DFT results

ordered Mg0.2Cd0.4Zn0.4Te [I-4m2, no. 119] by r²SCAN -> mean atomic volume 32.2 A^3/atom
wurtzite CdS [P6_3mc, no. 186], at 6 gigapascals by r²SCAN -> mean atomic volume 23.5 A^3/atom [experiment: CdS (P63mc) at ambient pressure: volume 25.12 Å³/atom (diffraction)]
FeMn4 [I4/m, no. 87], at 12 gigapascals by HSE -> mean atomic volume 14.0 A^3/atom
HfTiCSb [P63mc] by GGA-PBEsol -> mean atomic volume 15.7 A^3/atom
Na4H2O2BrCl [Pm, no. 6] by GGA-PBEsol -> mean atomic volume 15.8 A^3/atom
cubic BaFeO3 [Pm-3m, no. 221], at 3 gigapascals by GGA-PBEsol -> mean atomic volume 11.5 A^3/atom [experiment: BaFeO3 (R3m) at ambient pressure: volume 13.08 Å³/atom (293 K, diffraction)]
GaAs [C2/m, no. 12] by HSE -> mean atomic volume 23.3 A^3/atom [experiment: GaAs (F-43m): volume 22.59 Å³/atom (diffraction)]
ordered In0.5Ga0.5P0.5Sb0.5 [Pmm2, no. 25], -1.5% [100] uniaxial strain by r²SCAN -> mean atomic volume 26.9 A^3/atom
MgCoSb [F-43m] by mBEEF -> mean atomic volume 17.6 A^3/atom
TlAsF6 [R-3, no. 148], +1.5% (11-20) biaxial strain by BEEF-vdW -> mean atomic volume 17.6 A^3/atom
La2SbSe [P4/mmm, no. 123] by GGA-PBEsol -> mean atomic volume 30.6 A^3/atom
TiW2 [Fd-3m, no. 227] by r²SCAN -> mean atomic volume 17.2 A^3/atom